With r2SCAN+rVV10, we obtain for PbFCl-type europium(II) fluoride bromide a bulk elastic modulus of 51 GPa.
With PBE, we obtain for TaCoB2 (tantalum cobalt boride) (Pnma) a bulk elastic modulus of 295 GPa.
Calculations on Ho2CoPa4O14 (holmium cobalt protactinium oxide) (P42/mnm) with r2SCAN+U yield a bulk elastic modulus of 151 GPa.
With PBE, we obtain for V2SiS (P-6m2) a bulk elastic modulus of 164 GPa.
Calculations on LaYAu2Ge2 (lanthanum yttrium gold germanide) (P-6m2) with r2SCAN yield a bulk elastic modulus of 87 GPa.
Calculations on PdCu2Au2 intermetallic (I4/mmm) with r2SCAN yield a bulk elastic modulus of 161 GPa.
With PBE, we obtain for LaGdCu7 (Cmc21) a bulk elastic modulus of 90 GPa.
Experimentally, Cu2ZnSnS4 (ordered kesterite, I-4) has a bulk modulus of 74 GPa (300 K, high-pressure powder XRD). Calculations on stannite copper zinc tin sulphide with r2SCAN yield a bulk elastic modulus of 77 GPa.
With r2SCAN, we obtain for NaPt6Zn4In intermetallic (P4/mmm) a bulk elastic modulus of 166 GPa.
With r2SCAN, we obtain for Au2In2Bi (P-3m1) (no spin) a bulk elastic modulus of 69 GPa.
With r2SCAN, we obtain for Al3BO6 (P-1) a bulk elastic modulus of 220 GPa.
Calculations on MoSi2-type FeAl2 with PBE yield a bulk elastic modulus of 149 GPa.
With r2SCAN, we obtain for Y2GaGe2 (yttrium gallium germanide) (P4/mbm) a bulk elastic modulus of 74 GPa.
With r2SCAN+rVV10, we obtain for Ag2HgP2 (silver mercury phosphide) (C2/m) a bulk elastic modulus of 81 GPa.
Calculations on Pa2SiSe (R-3m) with r2SCAN yield a bulk elastic modulus of 114 GPa.
With PBE, we obtain for Tb2TaB6 (terbium tantalum boride) (P6/mmm) a bulk elastic modulus of 204 GPa.